First-principles data

WC predicts that Ni7Rh (Fm-3m) has a N(E) within ~0.2 eV of EF of 1.665 states/eV per atom, a spin polarization P close to the Fermi level of -64.02 % and a maximum spin magnetic moment on a single atom of 0.802 μ_B. r2SCAN gives ZnMgSc6O2 (Fm-3m) (+0.8% biaxial strain parallel to (110)) a crystallographic density Dx of 3.736 g/cc, an average nearest-neighbor distance ⟨dNN⟩ of 2.393 Å, a minimum first-shell distance around Zn of 3.109 Å, a first-shell Zn bond distance (max.) of 3.145 Å and an ε⊥ (normal to the (110) plane) of -0.356 %. HSE06 gives In4BP5 (I-4m2) a theoretical minimum direct band gap of 0.962 eV. PBEsol predicts that AlScPAs (I41md) has an E_form of -0.78 eV atom⁻¹. DD-RSH-CAM predicts that MnCsBr3 (Pm-3m) has a theoretical bandgap of 4.81 eV. r2SCAN predicts that SiC (P3m1) has an E_form of 0.53 eV atom⁻¹. Experimentally, SiC (phase not stated) has a formation enthalpy of -65.3 kJ/mol (298 K). HSE06 predicts that Al3TiHf4 (Fmmm) has a N(E) within ~0.2 eV of EF of 0.611 states/eV per atom. HSE06 predicts that orthorhombic VInO4 (at 10 GPa) has a c of 6.454 Å, a crystallographic density Dx of 5.205 g/cc, an average nearest-neighbor distance ⟨dNN⟩ of 1.752 Å, a minimum first-shell distance around In of 2.107 Å, a first-shell In bond distance (max.) of 2.126 Å and a volume change of -10.32 %. Measurements on VInO4 (Cmcm) find a = 5.765, b = 8.542, c = 6.592 Å (on the paper's own axes). Measurements on VInO4 (phase not stated) at ambient pressure find a density of 4.61 g/cm³ (crystalline phase). r2SCAN predicts that ZnAgSc2 (Cmcm) has a V/N of 19.3 Å³ per atom. r2SCAN gives CdAl2B6 (P6/mmm) a N(E) within ~0.2 eV of EF of 0.092 states/eV per atom. PET-OMat-S (machine-learned potential) gives Mg2Hg2S3Te (P4mm) an isotropic shear modulus μ (Hill approximation) of 13.21 GPa, a VRH Young's modulus of 36.17 GPa, an elastic stiffness c11 of 90.52 GPa, an elastic stiffness c12 of 40.85 GPa, an elastic stiffness c13 of 36.38 GPa and an elastic stiffness c33 of 42.90 GPa. SevenNet-0+D3(BJ) (machine-learned potential) predicts that AlGaInScSe6 (R3) (remark: without LO-TO splitting) has a highest optical phonon frequency at Γ of 295 cm^-1. TM predicts that GaCe (Cmcm) has a magnetic moment per atom of 0.51 μB per atom. rev-vdW-DF2 predicts that MoWTaS6 (Cm) has an E_form of -1.07 eV atom⁻¹. r2SCANh predicts that CrCu2Se4 (I-42m) (uniaxial strain ∥ [001]: +2%) has a theoretical minimum direct band gap of 0.978 eV. LDA gives wurtzite BP an electron band mass of 0.34 m0. In the lab, BP (zincblende, F-43m) shows an electron mass of 0.67 m_e (300 K).